crystal; space group; system; functional; remark; result; experiment
V2Ba2O7; C2/m, monoclinic; (021) surface plane; r²SCAN; -; surface energy 0.5 J/m2; -
Ir5RuLa2; P-3m1, trigonal; -; r2SCAN+rVV10; -; formation energy -0.5 eV/atom; -
Sc2PtGe6; Cmmm; (130) surface; r²SCAN; -; surface energy 1.0 J/m2; -
Ru2B; P63/mmc, hexagonal; (0001) surface plane, slab: large; r²SCAN; -; "adsorption energy of N by r2SCAN -0.84 eV; adsorption energy of O by r2SCAN -0.30 eV; adsorption energy of N less that of O by r2SCAN -0.54 eV"; -
Fe4CaB4; P42/n, tetragonal; -; r²SCAN; -; formation energy -0.3 eV/atom; -
Y3Pd2; R-3; (0001) surface; r²SCAN; -; surface energy 1.1 J/m2; -
AlYO3; Pnma, orthorhombic; -; r²SCAN; -; formation energy -3.6 eV/atom; formation enthalpy = -1813.4 kJ/mol (perovskite, 298 K)
Cd16ThGe15As32; P-4, tetragonal; -; HSEsol; -; formation energy -0.1 eV/atom; -
Mn2GeO6; P42/mnm, tetragonal; -; r²SCAN; -; formation energy -1.9 eV/atom; -
ZrSc2N3; P-3m1, trigonal; -; r²SCAN; -; net magnetic moment 0.0 μB/atom; -
AlNi2NaO6; P2/m, monoclinic; (001) surface plane, no spin; r2SCAN+U+rVV10; may be polar; surface energy 0.5 J/m2; -
Ru2Sr2O9; P-1, triclinic; -; r²SCAN; the magnetic order is undecided; net magnetic moment 0.0 μB/atom; -
Sc3CaSiAs; P4/nmm, tetragonal; -; r²SCAN; the magnetic order is undecided; "largest atomic moment 0.32 μB; magnetisation 0.12 T; size of the spin polarisation at Fermi level 42 %; lead of parallel spins over the best other order 0.0 meV per magnetic atom"; -
Al2GaRh; P63/mmc, hexagonal; (21-30) surface plane; r²SCAN; -; work function 4.5 eV; -
LuScCl6; R-3; -; r²SCAN; -; "density 3.50 g/cm³; energy above competing phases 42 meV/atom; cohesive energy 4.48 eV/atom"; -
ordered In0.5Ga0.5F2; P21/c, monoclinic; (100) surface plane; r²SCAN; -; surface energy 0.1 J/m2; -
2H-SiC; -; -; first-order quasi-harmonic phonons in HSE06 (with r2SCAN's k-mesh correction); -; "volume at 300 K with vibrations by HSE06 10.37 Å³ per atom; share of the positive part of the expansion at 300 K that modes with a negative Grüneisen parameter cancel, by HSE06 0.00 %"; volume = 10.34 Å³/atom (diffraction)
Ga8Ru3Ba2; C2/m, monoclinic; -; r²SCAN; -; "density 6.83 g/cm³; cohesive energy 3.93 eV/atom; states at Fermi level 0.515 per eV per atom"; -
Mg13TeS12; C2/m; -; r²SCAN; -; volume 18 Å³/atom; -
Cr2Mo3O12; R-3; -; r²SCAN; -; "density 3.42 g/cm³; energy above competing phases -26 meV/atom; cohesive energy 5.61 eV/atom"; -
Ba2ZnS3; Pnma; (013) surface; r²SCAN; on (013), next to S and Zn; "barrier to splitting gaseous H2 in r2SCAN 1.04 eV; barrier to splitting adsorbed H2 in r2SCAN 1.12 eV; transition-state energy for splitting H2 in r2SCAN 1.04 eV; energy of H2's fragments side by side in r2SCAN 0.72 eV"; -
FeHf2H2; I4/mmm, tetragonal; -; r²SCAN; -; net magnetic moment 0.0 μB/atom; -
NaLiF2; Pnma; -; HSE06; -; theoretical band gap 8.9 eV; -
LiSiAsSe; Pca21; -; the study of doping limits (r2SCAN+rVV10, against HSE06's band edges); -; n-type doping limit below the conduction-band bottom 0.65 eV; -